First-principles data

FeMn [P-3m1, No. 164] was studied in rSCAN (remark: doubtful: it includes the strain energy of another functional's geometry), where its formation energy equals 0.58 eV/atom.

Within r2SCAN+rVV10, CuPtZr3Hf3 [R3, No. 146] is found to have a volume of 19.6 Å³/atom.

In the lab, CuLaO3 (P4/mmm) at ambient pressure shows a volume of 11.59 Å³/atom (diffraction). Within HSE, cubic perovskite CuLaO3 (pressurized to 8 GPa) is found to have a volume of 10.8 Å³/atom.

In experiments on CuNd2O4 (I4/mmm), the density is 7.3 g/cm³ (tetragonal) and a = 3.944, c = 12.169 Å (tetragonal T' structure, single crystal, neutron diffraction). Within GGA-PBEsol, CuNd2O4 [I4/mmm, No. 139] is found to have a density of 7.765 g/cm³, a mean distance to the nearest neighbour of 2.146 Å, a lattice constant a of 3.892 Å, a lattice constant c of 11.75 Å and a mean distance from the Nd site to its 8 nearest neighbours of 2.446 Å.

Within PET-OMAD-S+D3(BJ) (machine-learned potential), monoclinic benzene (C6H6) [P21/c, No. 14] (pressurized to 0.5 GPa) is found to have a lowest optical phonon at the zone centre (negative if imaginary) of 48.67 cm⁻¹.

Within GGA-PBEsol, Bi2Cr2Ra [I4/mmm, No. 139] is found to have a density of states within about 0.2 eV of the Fermi level of 0.611 states/eV per atom and a largest spin moment on one atom of 3.462 μB.

Cu4RuTa [F-43m, No. 216] was studied in SevenNet-0 (machine-learned potential), where its formation energy equals 0.04 eV/atom.

PtPdTa6 [Pm-3, No. 200] (+1.6% strain along the [111] axis, no transverse cell relaxation) was studied in BEEF-vdW, where its density of states within about 0.2 eV of the Fermi level equals 1.085 states/eV per atom, its energy relative to the unstrained cell equals 4.034 meV/atom and its uniaxial stress, positive in tension equals 4.642 GPa.